Calculated properties

GGA-PBEsol run on zircon-type YAsO4 in I41/amd finished: a-axis length = 7.064 angstrom, lattice parameter c = 6.298 angstrom, volumetric mass density = 4.815 g/cm3, average nearest-neighbor distance = 1.805 angstrom; vs experiment: a = 7.046, c = 6.289 Å (single crystal, single-crystal X-ray diffraction), density = 4.866 g/cm³ (chernovite, single crystal, calculated from X-ray cell)
PET-OMat-S (machine-learned potential) run on antifluorite Na2Te, P = 4 GPa finished: cell volume per atom = 28.3 Å3/atom; vs experiment: Na2Te (Fm-3m) at ambient pressure: volume = 32.42 Å³/atom (diffraction)
GGA-PBEsol run on C15 Ir2Ca in Fd-3m, no. 227 finished: average DOS within approximately ±0.2 eV of the Fermi level = 0.943 states/eV per atom, ħω_p (directional average) = 3.606 eV, orientation-averaged ρλ product = 11.96 10⁻¹⁶ Ω m²
GW (G0W0 from PBE) run on rock-salt BaS, P = 1.5 GPa finished: calculated smallest valence-to-conduction band gap at the same k-point = 3.435 eV; vs experiment: BaS (NaCl type, Fm-3m) at ambient pressure: smallest direct gap = 3.94 eV (single crystal, 2 K, direct gap at X point)